Computed values

Bi3Au2 [P6_3/mmc, #194] by r2SCANh => magnetic moment 0.0 μB per atom
SnCdAg2Te2Se2 [P1, #1] by r2SCAN => magnetic moment 0.0 μB per atom
FeLa2O5 [P2_1/c, #14] by HSE06 => magnetic moment 0.0 μB per atom
Mn2ScB2 [I4/mmm, #139] by r2SCAN => magnetic moment 0.0 μB per atom
InBiO2 [P6_3/mmc, #194] by HSE06 => magnetic moment 0.0 μB per atom
Ti2In2O7 [Fd-3m, #227] by r2SCAN => magnetic moment 0.0 μB per atom
MoCu2O4 [Fddd, #70] by r2SCAN => magnetic moment 0.0 μB per atom
CeFe9Si4 [I4/mcm] by r2SCAN => magnetic moment 1.4 μB per atom; vs lab value: saturation moment per atom = 0.4071 μB (tetragonal, ordered NaZn13-derived, 10 K, SQUID magnetometry at 7 T)
Ga2Mn [P-1, #2] by r2SCAN => magnetic moment 0.0 μB per atom
CdBaPF [P4/nmm, #129] by r2SCAN+rVV10 => magnetic moment 0.0 μB per atom
GaRh5Ta2 [Pbam, #55] by r2SCAN => magnetic moment 0.0 μB per atom
Na2Ti2Si2O9 [Pbcn] by r2SCAN+U => magnetic moment 0.0 μB per atom